We ran SCAN on wolframite-type WMgO4 (P2/c) (uniaxial strain ∥ [010]: -1%) and found that its volume is 10.8 Å³/atom. When unstrained WMgO4 (P2/c) is measured, the volume is 10.98 Å³/atom (diffraction).
We ran BEEF-vdW on AlGa5N3P3 (P3m1) and found that its volume is 16.0 Å³/atom.
We ran DFT-r2SCAN on intermetallic Co2PtPd8 (C2/m) and found that its volume is 14.5 Å³/atom.
When intermetallic Ta7Ru (I4/mmm) is calculated with PET-OMat-S (machine-learned potential), the volume is 17.6 Å³/atom.
When the hafnium platinum germanide HfPtGe (P63mc) is calculated with PET-MAD-S 1.6 (machine-learned potential), the volume is 17.7 Å³/atom.
When TeAsBr (P3m1) is calculated with rev-vdW-DF2, the volume is 28.7 Å³/atom.
We ran PET-OMat-S (machine-learned potential) on intermetallic LiMgPdSn (F-43m) and found that its volume is 17.2 Å³/atom. As measured, it has a volume of 16.54 Å³/atom (diffraction).
When the hafnium zirconium vanadium sulfide HfZrVS6 (P3m1) is calculated with PET-OMat-S+D3(BJ) (machine-learned potential), the volume is 20.0 Å³/atom.
We ran DFT-r2SCAN on the platinum zirconium oxide Pt2Zr2O (P4/mmm) and found that its volume is 15.9 Å³/atom.
When intermetallic AgCu8 (P-31m) is calculated with PET-OMat-S (machine-learned potential), the volume is 12.5 Å³/atom.
When the cesium copper arsenide CsCuAs (C2/m) ((100)-plane biaxial strain: -1.5%) is calculated with DFT-r2SCAN, the volume is 30.8 Å³/atom.
When V3W2 (C2/m) is calculated with DFT-r2SCAN, the volume is 14.3 Å³/atom.
We ran r2SCAN+D3(BJ) on TaZr2S5Te (Cm) ((001)-plane biaxial strain: -0.5%) and found that its volume is 23.1 Å³/atom.
We ran DFT-r2SCAN on BaZn2Si (R3m) and found that its volume is 23.9 Å³/atom.
We ran DFT-r2SCAN on NiPO4 (I41md) and found that its volume is 8.5 Å³/atom.
We ran DFT-HSE06 on the rubidium silver zirconium selenide Rb2Ag2ZrSe4 (C222) and found that its volume is 31.1 Å³/atom.
We ran mBEEF on ordered Hf0.5Ti2.5Sn2 (P4/m) and found that its volume is 19.5 Å³/atom.
We ran PET-OMat-S (machine-learned potential) on Co5Ga6 (Immm) (+2% uniaxial strain along [100]) and found that its volume is 12.9 Å³/atom.
When Ta2Co5NiAl4 (I4/mmm) is calculated with DFT-HSE06, the volume is 12.1 Å³/atom.
When the titanium tungsten aluminum carbide Ti3W3Al2C4 (P3m1) (uniaxial strain ∥ [0001]: +1.6%) is calculated with MACE-MPA-0 (machine-learned potential), the volume is 12.3 Å³/atom.
When Mo2WSe4Te2 (P3m1) is calculated with SevenNet-0+D3(BJ) (machine-learned potential), the volume is 21.8 Å³/atom.
We ran Stillinger-Weber (force field) on Zn3Hg3Se4Te2 (P3m1) (uniaxial strain ∥ [0001]: -3%) and found that its volume is 26.8 Å³/atom.
When intermetallic Ti5RuFe4 (P4/mmm) (uniaxial strain ∥ [110]: +2.4%) is calculated with SevenNet-0 (machine-learned potential), the volume is 13.3 Å³/atom.
When HfMoZr4N6 (Pm) is calculated with DFT-HSE06, the volume is 11.5 Å³/atom.